Simulation summary

compound	space group	case	experiment	functional	remark	result
GeSiAs2Cl2	C2, #5	(001)-plane biaxial strain: +0.75%	-	DFT (LDA)	-	atomic volume 26.7 Å3/atom
AsP2	Pa-3	-	-	PBE+D3(BJ)	-	atomic volume 18.3 Å3/atom
ordered CoS0.5Se0.5	P4mm, #99	-	-	DFT (LDA)	-	magnetic moment 0.00 μB/atom
WHfSTe3	P3m1, #156	in the WMoSTe3 lattice	-	rVV10	-	mean nearest-neighbour distance 2.730 Å; average nearest-neighbor distance at the 6-coordinate Hf site 2.886 Å
Na4RuIrO6	C2	-	-	SevenNet-l3i5 (machine-learned potential)	-	ΔEf -1.26 eV/atom
La2AgAl	P4/mmm	at 6 GPa	-	DFT (LDA)	-	average vF 3.492 10⁵ m/s
Ti-Ru-Ir-Al compound TiRuIrAl	P4mm, #99	-	-	DFT-PBEsol	-	min. optical phonon freq. at Γ (imag. as negative) 144.4 cm^-1
olivine LiMnPO4	-	-	ordered moment 4.29 μB (for Mn)	SCAN	not the ground state	largest local magnetic moment (spin contribution) 4.570 μB
Sn2Ge3S2Te3	Cm, #8	uniaxially strained by -2.4% along [010], zero transverse strain	-	PBE0@PBE	-	calculated VBM–CBM gap 1.08 eV
Si-II	-	uniaxially strained by +4.5% along [110], zero transverse strain	-	DFT-PBEsol	-	mean nearest-neighbour distance 2.526 Å; shortest center-to-vertex distance in the Si coordination polyhedron 2.526 Å; longest Si bond length in the first coordination shell 2.648 Å
ScTaInC	P-3m1	P3m1 order with 0% unlike pairs	-	RPBE	doubtful: it includes the strain energy of another functional's geometry	configurational energy relative to the ordered P-6m2 structure containing 33% unlike pairs 74.44 meV atom⁻¹
ordered Sc0.75In0.25N	C2/m, #12	-	-	DFT-PBE	-	a-axis lattice constant 10.66 Å; cell parameter along the b axis 3.234 Å; c 5.583 Å; crystal density 5.352 g/cm3; mean nearest-neighbour distance 2.239 Å; angle between the a and c axes of the conventional cell 99.74 deg
titanium sulfide TiS2	P-3m1, #164	-	optical gap 0.7 eV (C6 (CdI2 type), 298 K, near-stoichiometric, slightly Ti-rich)	optB88-vdW	-	calculated VBM–CBM gap 0.00 eV
AgGaSeTe	Cc	-	-	GLLB-SC	-	calculated minimum vertical band gap 0.882 eV
tantalum niobium phosphide TaNb2P3	I4/mmm, #139	-	-	CHGNet 0.3.0 (machine-learned potential)	doubtful: it relaxed to a cell whose proportions differ from the given one's by over 8%	atomic volume 16.7 Å3/atom
ordered CdS0.5Se0.5	P3m1, #156	-	-	HSE06@PBE	-	calculated minimum vertical band gap 1.507 eV
vanadium germanide V3Ge	P6_3/mmc, #194	-	-	DFT (LDA)	-	magnetic moment 0.00 μB/atom
Ta2NbMo2C5	I4/mmm	-	-	PET-OMat-S (machine-learned potential)	-	atomic volume 10.9 Å3/atom
Ga7AlP2As6	R3, #146	(0001)-plane biaxial strain: +1.2%	-	DFT-PBEsol	-	atomic volume 20.5 Å3/atom
AlPO4	I-4, #82	-1.2% uniaxial strain parallel to [110]	-	revPBE	-	calculated minimum vertical band gap 6.025 eV
lithium lanthanum titanium oxide LiLaTi2O6	I-42m, #121	under 6 GPa pressure	-	PBEsol0	-	calculated minimum vertical band gap 4.392 eV
antiperovskite La3InN	Pm-3m, #221	(001)-plane biaxial strain: -3%	-	optB88-vdW	doubtful: the pseudopotential, basis or grid may have caused an error	min. optical phonon freq. at Γ (imag. as negative) 79.51 cm^-1
tantalum arsenide TaAs2	C2/m, #12	(010)-plane biaxial strain: -0.8%	-	PW91	-	calculated VBM–CBM gap 0.00 eV
hcp Cu	P63/mmc	-	Cu (Fm-3m): volume 11.50 Å³/atom (diffraction)	EAM (force field)	-	atomic volume 12.0 Å3/atom